Simulation summary

Formula	Symmetry	System	measured	Functional	Result
LiTlCl4	C2/m	-	-	HSE	calculated least direct gap 3.30 eV
ZnCuPd4Ni2	P4/mmm, tetragonal	-	-	r²SCAN	density 10.47 g/cm³; energy above competing phases 59 meV/atom; cohesive energy 4.05 eV/atom; states at Fermi level 0.67 per eV per atom
Mo2FeMgO8	C2/m, monoclinic	-	-	HSE	band gap by HSE06 2.95 eV
CuKF4	I4/mcm, tetragonal	-	-	r²SCAN	density 3.24 g/cm³; energy above competing phases 23 meV/atom; cohesive energy 3.51 eV/atom
Nb9Ti4	I4/m, tetragonal	-	-	r²SCAN	density 7.41 g/cm³; energy above competing phases 38 meV/atom; cohesive energy 5.86 eV/atom; states at Fermi level 1.59 per eV per atom
tungsten	Pm-3n, cubic	-	volume = 16.42 Å³/atom (diffraction)	GGA-PBE	volume 16.4 Å³ per atom
Rb3SBr	R3c, rhombohedral	-	-	HSE	calculated least direct gap 2.35 eV
IrRhO4	P-421m, tetragonal	-	-	GGA-PBEsol	density 9.57 g/cm³; states at Fermi level 0.48 per eV per atom
Ga4Ir4Ca	I4/mmm, tetragonal	-	-	r²SCAN	energy of formation -0.58 eV per atom
boron oxide	P2, monoclinic	-	B2O3 (P3121): volume = 9.05 Å³/atom (diffraction)	r²SCAN	volume 12.1 Å³ per atom
Fe4Cu2Tl4O9	Cm, monoclinic	-	-	r²SCAN	largest atomic moment 3.51 μB; magnetisation 0.00 T; lead of parallel spins over the best other order -384 meV per magnetic atom
AlNi6Ta	P63/mmc, hexagonal	NSP calculation	-	r2SCAN+rVV10	energy of formation -0.41 eV per atom
GaAg2Li4	Cmmm, orthorhombic	-	-	r2SCAN+rVV10	net moment 0.00 μB per atom
AuYSb	P63/mmc, hexagonal	-	-	r²SCAN	energy of formation -0.99 eV per atom
TaTiB4	Cmcm, orthorhombic	-	-	r²SCAN	net moment 0.00 μB per atom
bismuth oxysulfide	Cmce, orthorhombic	-	-	r2SCAN+D4	net moment 0.00 μB per atom
Ca2BiCrO6	Cmc21	-	-	r2SCAN+U	energy of formation -2.44 eV per atom
KAuSe	Cmcm	-	volume = 29.27 Å³/atom (diffraction)	GGA-PBE	volume 32.4 Å³ per atom
PtMn3B2	Amm2, orthorhombic	-	-	r²SCAN	net moment 0.00 μB per atom
sodium hexafluoroaluminate	Fm-3m, cubic	-	-	DD-r2SCANH	calculated band gap 12.89 eV
K3GaF6	Fm-3m	-	-	r2SCAN+rVV10	energy of formation -3.08 eV per atom
SnZn2Ir4Mn	P4/mmm, tetragonal	-	-	r²SCAN	volume 14.4 Å³ per atom
barium calcium carbonate	P-1, triclinic	-	BaCa(CO3)2 (barytocalcite, P21/m): density = 3.72 g/cm³ (X-ray density, X-ray cell)	r²SCAN	density 3.50 g/cm³; energy above competing phases 13 meV/atom; cohesive energy 6.07 eV/atom
RhFeO3	R-3, rhombohedral	-	-	r2SCAN+rVV10	density 6.66 g/cm³; energy above competing phases 59 meV/atom; cohesive energy 5.14 eV/atom